According to r2SCAN, AlTiCo10 (space group Imm2) (remark: doubtful) has an atomic volume of 11.3 Å3/atom.

According to r2SCAN+SOC, GaIrLaN (space group P4/nmm) has an atomic volume of 17.4 Å3/atom.

According to HSE06, ZrTi4N4 (space group I4/m) has a mean density of states in a window of roughly ±0.2 eV centred on E_F of 0.370 states/eV per atom.

Measurements on unstrained Sn (I41/amd) find a volume of 27.06 Å³/atom (298 K, diffraction). According to PET-OMat-S (machine-learned potential), white tin (Sn) (uniaxially strained by +1.5% along [110]) has an atomic volume of 28.6 Å3/atom.

According to HSE06, ordered Mo0.5W0.5O3 (space group P-1) has a S-wave velocity of the polycrystalline material of 2.394 km s⁻¹ and a Debye temperature from elastic constants of 329.2 K.

According to HSE06, RhTiZr2 (space group P4/mmm) has a Debye temperature from elastic constants of 331.0 K.

At the PBEsol level, Ga2PdIrSr (space group I-4m2) (remark: without LO-TO splitting) shows a maximum zone-center phonon frequency (no LO-TO splitting) of 234 cm^-1.

At the PET-OMAD-S (machine-learned potential) level, Cd2Zn2STe3 (space group Pmm2) shows a bulk elastic modulus of 48 GPa.

According to PET-OMAD-S (machine-learned potential), Pd3YP (space group I4mm) has a bulk elastic modulus of 143 GPa.

At the PET-OMAD-S (machine-learned potential) level, ordered Cd0.2Zn0.8Se (space group R3m) (remark: without LO-TO splitting) shows a maximum zone-center phonon frequency (no LO-TO splitting) of 238 cm^-1.

At the r2SCAN+D4 level, Al5PAsSb3 (space group R3m) shows a hole effective mass (harmonic mean over directions) of 0.244 m0.

According to HISS, ordered SrMg0.5Zn0.5 (space group P4/mmm) has an elastic constant C13 of 16.87 GPa, an elastic constant C33 of 25.60 GPa, an elastic constant C44 of 20.25 GPa, a ν_H of 0.233, a longitudinal wave speed c_L in a polycrystal of 3.480 km s⁻¹ and a S-wave velocity of the polycrystalline material of 2.053 km s⁻¹.